DFT results

According to SevenNet-l3i5 (machine-learned potential), cubic MgLa₃O in #221 has a longitudinal wave speed c_L in a polycrystal of 3.792 km s⁻¹, a polycrystalline shear wave velocity of 1.838 km s⁻¹ and a Θ_D (elastic) of 205.5 K. At the PBEsol level, rhombohedral LaLiSTe in #166 (+1.5% (101̄0) biaxial strain) shows a lowest zone-center optical phonon frequency (negative if imaginary) of 51.08 cm^-1. According to HSE12s, tetragonal Ag₂AuIn in #123 has a calculated E_g of 0.0 eV. At the MACE-MPA-0 (machine-learned potential) level, tetragonal KGaSnS₄ in #82 shows a volume per atom of 30 Å^3/atom. According to optB86b-vdW, Ru3Pt2Ni in P4/mmm (+1.5% biaxial strain in the (100) plane) has a volume per atom of 14 Å^3/atom. According to r²SCAN, trigonal Au₂AgInSb in #156 has a ρ_0λ along c of 14.64 10⁻¹⁶ Ω m². At the r2SCAN+D3(BJ)+SOC level, HfTiSe4 in P2/m shows a D(E) averaged from about 0.2 eV below to about 0.2 eV above E_F of 0.126 states/eV per atom. According to PBEsol, monoclinic In₂Al₃GaP₄Sb₂ in #8 has a longitudinal wave speed c_L in a polycrystal of 5.084 km s⁻¹, a polycrystalline shear wave velocity of 2.806 km s⁻¹ and a Θ_D (elastic) of 320.0 K. At the r²SCAN level, cubic NaMgBi in #216 shows a hole conductivity effective mass (directional harmonic mean) of 0.117 m₀. At the rVV10 level, WSTe in R3m (+1% biaxial strain in the (0001) plane) shows a ΔE vs. the undeformed cell of 2.626 meV atom⁻¹ and a mean biaxial stress (tension positive) of 1.848 GPa. According to HSE06, monoclinic BaGe₂O₅ in #15 has a calculated minimum direct band gap of 4.060 eV. According to r²SCAN, tetragonal CaSnS₂ in #123 has an arithmetic mean of the Voigt and Reuss shear moduli of 34.07 GPa, a Hill-averaged Young's modulus of 85.98 GPa, a ν (Hill average) of 0.262, a longitudinal wave speed c_L in a polycrystal of 5.224 km s⁻¹, a polycrystalline shear wave velocity of 2.967 km s⁻¹ and a Θ_D (elastic) of 340.9 K. At the HISS+SOC level, tetragonal ZrTiPd in #107 shows a calculated E_g of 0.0 eV. According to PBEsol, hexagonal Ta₄Ti₃ in #191 has a c33 of 268.8 GPa, a c44 of 17.06 GPa, a ν (Hill average) of 0.425, a longitudinal wave speed c_L in a polycrystal of 3.999 km s⁻¹, a polycrystalline shear wave velocity of 1.444 km s⁻¹ and a Θ_D (elastic) of 190.1 K. According to HSE06, cubic La₂Rh₆BC in #225 has a calculated E_g of 0.0 eV. At the PBEsol level, tetragonal Al₄P₂AsSb in #82 (remark: doubtful) shows an ε(0) of 12. According to PBEsol, tetragonal SrSO₄ in #141 has a lowest zone-center optical phonon frequency (negative if imaginary) of 80.88 cm^-1, a direction-averaged lattice contribution to the thermal conductivity at 300 K of 5.779 W m⁻¹ K⁻¹, a κ_L (⊥ c, 300 K) of 4.315 W m⁻¹ K⁻¹, a κ_L,c(300 K) of 8.707 W m⁻¹ K⁻¹ and an isotopically pure lattice thermal conductivity κ_pure at 300 K, averaged over x, y and z of 5.890 W m⁻¹ K⁻¹. In the lab, SrSO4 (celestite, Pnma) shows a thermal conductivity of 1.88 W/(m K) (single crystal, 273 K, crystal orientation unknown). At the PET-OMat-S (machine-learned potential) level, monoclinic Ca₄CuAu₃Ga₂ in #8 shows a bulk elastic modulus of 53 GPa. According to LDA, cubic WMnCrAl in #216 has a D(E) averaged from about 0.2 eV below to about 0.2 eV above E_F of 1.047 states/eV per atom, an average band velocity magnitude at E_F of 2.124 10⁵ m/s, a spin polarisation in the vicinity of the Fermi level of -41.08 % and a maximum local spin moment of 0.976 μ_B. At the HSE06 level, hexagonal KInO₂ in #194 shows a c33 of 173.4 GPa, a c44 of 36.71 GPa, a ν (Hill average) of 0.278, a longitudinal wave speed c_L in a polycrystal of 5.611 km s⁻¹, a polycrystalline shear wave velocity of 3.110 km s⁻¹ and a Θ_D (elastic) of 423.3 K. According to PET-OMat-S (machine-learned potential), rhombohedral Au₃Ag₂Sn in #155 has a bulk elastic modulus of 96 GPa. At the evGW0@r2SCAN level, tetragonal LaScNb₂O₈ in #82 shows a calculated minimum direct band gap of 5.772 eV. According to MACE-MPA-0 (machine-learned potential), tetragonal BaLaMnO₄ in #107 (remark: without LO-TO splitting) has a highest-frequency Γ mode without LO–TO splitting of 463 cm^-1. At the GW (G0W0@PBE) level, InGaP2 in P3m1 (at 0.5 GPa) shows a calculated minimum direct band gap of 1.305 eV. Experiment gives InGaP2 (alloy, F-43m) at ambient pressure a band gap of 1.9 eV (295 K). At the r²SCAN level, trigonal CsLiTeCl₆ in #149 (at p = 6 GPa) shows a volume per atom of 26 Å^3/atom. At the r2SCAN+rVV10 level, PtSnSeS2 in C2/m (-1.5% biaxial strain in the (010) plane) shows a longest S–X distance (X = first-shell neighbor) of 2.434 angstrom and an ε_⊥ (normal to the (010) plane) of 0.384 %. According to LDA, Bi2AsP5S12 in Pm (remark: doubtful: it includes the strain energy of another functional's geometry) has a heat of formation of -0.2 eV per atom. At the HSE06 level, CuAu-I GaAlAs₂ shows a volume per atom of 23 Å^3/atom. According to r²SCAN, LaPdAs in I41md has a heat of formation of -1.4 eV per atom. According to LDA, trigonal Ca₂IrZn₆ in #164 has a heat of formation of -0.3 eV per atom. At the r²SCAN level, TaWMo2P4 in Fmm2 shows a lattice parameter a of 6.431 angstrom, a cell parameter along the b axis of 6.501 angstrom, a cell length c of 11.29 angstrom, a density of 9.574 g/cc and a mean distance to the closest neighbouring atom of 2.464 angstrom. At the PET-MAD-S 1.6 (machine-learned potential) level, monoclinic PbSi₂Ge₂ in #8 shows a lowest zone-center optical phonon frequency (negative if imaginary) of 43.18 cm^-1.